Calculated properties

Calculations on Co2NiSi6 (I4/mmm) ((110)-plane biaxial strain: +1.6%) with DFT-PBEsol yield a density of states within about 0.2 eV of the Fermi energy of 0.262 states/eV per atom.
With DFT-PBE, we obtain for Pb2HfRuO6 (P4mm) (at p = 10 GPa) a density of states within about 0.2 eV of the Fermi energy of 0.351 states/eV per atom, a spin polarisation in the vicinity of the Fermi level of -13.43 % and a largest local magnetic moment (spin contribution) of 0.987 μ_B.
With DFT-PBEsol, we obtain for nickeline (nickel monoarsenide) (P6_3/mmc) (at p = 10 GPa) a density of states within about 0.2 eV of the Fermi energy of 0.492 states/eV per atom, an average band velocity magnitude at EF of 6.166 10⁵ m/s and a melting temperature of 1288 K. Measurements on NiAs (P63/mmc) at ambient pressure find a melting point of 1241 K.
With DFT-PBEsol, we obtain for Pb2BiPS6 (C2/m) (remark: doubtful: the average over energy may be far from the value at the Fermi level itself, and can even change the other way) a density of states within about 0.2 eV of the Fermi energy of 0.261 states/eV per atom.
With DFT (r2SCAN), we obtain for WNb3 (P4/mmm) ((100)-plane biaxial strain: +1.6%) a density of states within about 0.2 eV of the Fermi energy of 1.057 states/eV per atom, a strain energy of 2.992 meV atom⁻¹ and an average of the two in-plane principal stresses (tension taken as positive) of 2.044 GPa.
Calculations on Mg7Hf (Fm-3m) with r2SCAN+rVV10 yield a density of states within about 0.2 eV of the Fermi energy of 0.821 states/eV per atom.
With TPSS, we obtain for In2GaAlSb4 (P3m1) ((11-20)-plane biaxial strain: -1.2%) a density of states within about 0.2 eV of the Fermi energy of 0.022 states/eV per atom.
Calculations on tantalum(III) nitride (TaN) (P-6m2) (using the MoN cell parameters) with DFT (r2SCAN) yield a density of states within about 0.2 eV of the Fermi energy of 0.026 states/eV per atom.
Calculations on Nb2AsP (Imm2) (-1.5% uniaxial strain along [010]) with optB88-vdW (remark: doubtful) yield a density of states within about 0.2 eV of the Fermi energy of 0.209 states/eV per atom.
With DFT (LDA), we obtain for WC-type molybdenum monophosphide a density of states within about 0.2 eV of the Fermi energy of 0.373 states/eV per atom and an average band velocity magnitude at EF of 6.447 10⁵ m/s.
Calculations on rhombohedral elemental bismuth (R-3m) ([1-100], [0001] shear strain component = +1.5%) with DFT (LDA) (remark: doubtful: the k-mesh, or the interpolation on it, may be too coarse) yield a density of states within about 0.2 eV of the Fermi energy of 0.062 states/eV per atom.
Calculations on WMo2 (Fmmm) ([100], [001] shear strain component = +1.2%) with revPBE yield a density of states within about 0.2 eV of the Fermi energy of 0.582 states/eV per atom, an average band velocity magnitude at EF of 7.006 10⁵ m/s, a strain energy of 0.856 meV atom⁻¹ and a shear stress τ of 1.404 GPa.
With DFT (r2SCAN), we obtain for Ni3In2Bi2 (C2/m) (+4.5% biaxial strain in (100), no Poisson relaxation) a density of states within about 0.2 eV of the Fermi energy of 0.540 states/eV per atom, a strain energy of 41.03 meV atom⁻¹ and an average of the two in-plane principal stresses (tension taken as positive) of 6.730 GPa.
Calculations on L12 Ni3Pd (Pm-3m) with WC (remark: doubtful) yield a density of states within about 0.2 eV of the Fermi energy of 1.593 states/eV per atom and an average band velocity magnitude at EF of 2.390 10⁵ m/s.
With PBE+D3(BJ), we obtain for CuSn2 (I4/mmm) a density of states within about 0.2 eV of the Fermi energy of 0.386 states/eV per atom and an average band velocity magnitude at EF of 10.17 10⁵ m/s.
Calculations on LaNiGa2 (Cmmm) (+3.6% [010] uniaxial strain) with DFT-PBE yield a density of states within about 0.2 eV of the Fermi energy of 0.708 states/eV per atom, a strain energy of 9.745 meV atom⁻¹ and a uniaxial stress (tension positive) of 4.420 GPa.
Calculations on Mn2SbPb (P-6m2) with DFT-PBE yield a density of states within about 0.2 eV of the Fermi energy of 0.539 states/eV per atom, an average band velocity magnitude at EF of 4.904 10⁵ m/s, a spin polarisation in the vicinity of the Fermi level of -10.79 % and a largest local magnetic moment (spin contribution) of 3.323 μ_B.
Calculations on RuWO5 (Amm2) with vdW-DF yield a density of states within about 0.2 eV of the Fermi energy of 0.274 states/eV per atom.
Calculations on ordered Si2.5Sn0.5C2 (R3m) (at p = 1.5 GPa) with rev-vdW-DF2 yield a density of states within about 0.2 eV of the Fermi energy of 0.209 states/eV per atom.
With DFT-PBE, we obtain for WTiO4 (I-4m2) (-1.5% biaxial strain in the (001) plane) a density of states within about 0.2 eV of the Fermi energy of 0.299 states/eV per atom, a strain energy of 10.96 meV atom⁻¹ and an average of the two in-plane principal stresses (tension taken as positive) of -11.01 GPa.
Calculations on Ni2Cu (Fm-3m) (at p = 20 GPa) with DFT-PBEsol yield a density of states within about 0.2 eV of the Fermi energy of 1.553 states/eV per atom, an average band velocity magnitude at EF of 1.385 10⁵ m/s, a spin polarisation in the vicinity of the Fermi level of -82.16 % and a largest local magnetic moment (spin contribution) of 0.474 μ_B.
Calculations on NbCo2Pt (P4/mmm) with DFT (r2SCAN) yield a density of states within about 0.2 eV of the Fermi energy of 0.311 states/eV per atom, an average band velocity magnitude at EF of 3.841 10⁵ m/s, a spin polarisation in the vicinity of the Fermi level of -53.83 % and a largest local magnetic moment (spin contribution) of 0.753 μ_B.
With DFT-PBE, we obtain for δ-AuSn a density of states within about 0.2 eV of the Fermi energy of 0.336 states/eV per atom and an average band velocity magnitude at EF of 11.32 10⁵ m/s.
With DFT-PBE, we obtain for 2H-niobium(IV) sulfide (P6_3/mmc) (at p = 2 GPa) a density of states within about 0.2 eV of the Fermi energy of 0.854 states/eV per atom.
Calculations on Sc2YN3 (P-3m1) ((0001)-plane biaxial strain: -1%) with DFT (LDA) yield a density of states within about 0.2 eV of the Fermi energy of 0.034 states/eV per atom.
With DFT (r2SCAN), we obtain for TaNbC (P3m1) (remark: doubtful: the k-mesh, or the interpolation on it, may be too coarse) a density of states within about 0.2 eV of the Fermi energy of 0.231 states/eV per atom.
Calculations on Ru3Pd2Ge2Si3 (Cmmm) (at 4.5 GPa) with DFT (r2SCAN) yield a density of states within about 0.2 eV of the Fermi energy of 0.274 states/eV per atom.
With optB88-vdW, we obtain for TiW (Cmme) a density of states within about 0.2 eV of the Fermi energy of 1.410 states/eV per atom and an average band velocity magnitude at EF of 2.914 10⁵ m/s.
Calculations on AgInBi2 (Immm) with DFT-PBE yield a density of states within about 0.2 eV of the Fermi energy of 0.480 states/eV per atom and an average band velocity magnitude at EF of 8.115 10⁵ m/s.
With DFT-PBE, we obtain for PbSiGe2 (R3m) (remark: doubtful: the k-mesh, or the interpolation on it, may be too coarse) a density of states within about 0.2 eV of the Fermi energy of 0.151 states/eV per atom and an average band velocity magnitude at EF of 6.043 10⁵ m/s.
With DFT (LDA), we obtain for Cr4ZnGeC2 (P-6m2) a density of states within about 0.2 eV of the Fermi energy of 0.822 states/eV per atom.
Calculations on TiMoSi4 (F222) (+4.5% [001] uniaxial strain) with WC yield a density of states within about 0.2 eV of the Fermi energy of 0.390 states/eV per atom.